Simulation summary

Ge5C3 (P-43m) by PET-MAD-S 1.6 (machine-learned potential) => lowest optical-branch frequency at the BZ center (negative for an imaginary mode) 150.0 1/cm
InB2N2P (Imm2) by PBEsol => density 3.289 g/cm3, average nearest-neighbor distance ⟨dNN⟩ 1.646 angstrom, unit cell dimension a 2.562 angstrom, b-axis length 5.235 angstrom, c-axis length 14.71 angstrom, mean first-shell distance ⟨R⟩ for the In site 2.126 angstrom
HfZr2WC4 (Cm), +1% uniaxial strain along [001], other dimensions held by PBE => density of states within about 0.2 eV of the Fermi energy 0.296 states/eV per atom
Al2NP (R3m), +1.6% uniaxial strain along [1-100], other dimensions held by PET-OMat-S (machine-learned potential) => energy relative to the unstrained structure 2.288 meV/atom, applied uniaxial stress (σ > 0 for tension) 2.868 GPa
Au4OS (P-43m) by MACE-MPA-0 (machine-learned potential) (remark: without LO-TO splitting) => highest phonon wavenumber at q = 0 (without LO–TO splitting) 387 1/cm
MnPtAs (F-43m) by PBEsol => elastic stiffness constant C12 134.5 GPa, elastic stiffness constant C44 27.65 GPa, maximum site-projected spin moment 3.734 μB, isotropic Poisson ratio (VRH) 0.438, polycrystalline longitudinal sound velocity 3.995 km s⁻¹, transverse elastic wave velocity in the polycrystal 1.331 km s⁻¹
rhombohedral TiBaO3, +3% biaxial strain in the (0001) plane, other dimensions held by HSE06 => calculated lowest direct bandgap 4.812 eV; vs expt.: unstrained TiBaO3 (P4mm): smallest direct gap = 3.05 eV (298 K, optical absorption)
Lu3AsSe3 (R3m) by PET-OMat-S (machine-learned potential) => arithmetic mean of the Voigt and Reuss shear moduli 26.65 GPa, Young's modulus (Voigt–Reuss–Hill average) 67.95 GPa, elastic stiffness constant C11 97.12 GPa, elastic stiffness constant C12 26.25 GPa, elastic stiffness constant C13 36.59 GPa, elastic stiffness constant C33 64.11 GPa
PbSi2C2Sn (Imm2) by PBE => formation energy from the elements 0.24 eV per atom
D03 NiFe3, at 12 GPa by r2SCAN => density of states within about 0.2 eV of the Fermi energy 0.726 states/eV per atom, avg. Fermi velocity vF 3.303 10⁵ m/s, spin polarization near the Fermi level -65.13 %, maximum site-projected spin moment 2.871 μB
Ni9PtFeMn (Amm2) by PBE (remark: doubtful: it includes the strain energy of another functional's geometry) => formation energy from the elements -0.06 eV per atom
Li2AuSn (F-43m) by PBE (remark: doubtful: it includes the strain energy of another functional's geometry) => formation energy from the elements -0.52 eV per atom
RbTi2CP (P4mm) by PET-MAD-S 1.6 (machine-learned potential) => arithmetic mean of the Voigt and Reuss shear moduli 15.98 GPa, Young's modulus (Voigt–Reuss–Hill average) 43.19 GPa, elastic stiffness constant C11 106.0 GPa, elastic stiffness constant C12 58.23 GPa, elastic stiffness constant C13 17.01 GPa, elastic stiffness constant C33 66.54 GPa
WReSe4 (P-6m2), at 2 GPa by PBE+D3(BJ) (remark: doubtful) => c-axis length 12.49 angstrom
Ti4LaBa2LiO12 (I4/mmm) by AM05 (remark: doubtful: it includes the strain energy of another functional's geometry) => formation energy from the elements -3.18 eV per atom
InGaAl2AsSb3 (Pm), -2% uniaxial strain along [010] by r2SCAN => energy relative to the unstrained structure 3.213 meV/atom, applied uniaxial stress (σ > 0 for tension) -1.789 GPa
FeNiCl4 (C2/m), -1.6% uniaxial strain along [010] by rev-vdW-DF2 => maximum distance from Cl to its first-shell neighbors 2.436 angstrom, mean transverse normal strain 0.439 %
ordered Sc0.125Ga0.125Al0.75N (C2/m) by PBEsol => unit cell dimension a 9.215 angstrom, b-axis length 4.177 angstrom, c-axis length 8.230 angstrom, density 4.553 g/cm3, average nearest-neighbor distance ⟨dNN⟩ 2.012 angstrom, ∠(a, c) of the conventional cell 116.5 deg
AlMoNbTi (F-43m) by PET-OMat-S (machine-learned potential) => formation energy from the elements -0.22 eV per atom
ordered Ge0.5Si0.5O2 (Cmmm), on the lattice of SnSiO4 by PW91 => calculated band gap 1.14 eV
matlockite-type BaFCl (P4/nmm), +1% uniaxial strain along [110] by PET-OMAD-S (machine-learned potential) => V/N 22.8 Å³/atom; vs expt.: unstrained BaFCl (P4/nmm): volume = 23.25 Å³/atom (diffraction)
BiMnCs (P4/nmm) by r2SCAN => maximum site-projected spin moment 4.308 μB; vs expt.: ordered moment = 4.33 μB (for Mn, at 8.5 K, by neutron diffraction, on a powder)
ordered W0.75Mo0.25Se2 (Pmm2), +2.4% uniaxial strain along [010] by GFN1-xTB (tight binding) => energy relative to the unstrained structure 2.245 meV/atom, applied uniaxial stress (σ > 0 for tension) 1.447 GPa
HfGe (P-3m1) by LDA => density of states within about 0.2 eV of the Fermi energy 0.537 states/eV per atom, avg. Fermi velocity vF 4.662 10⁵ m/s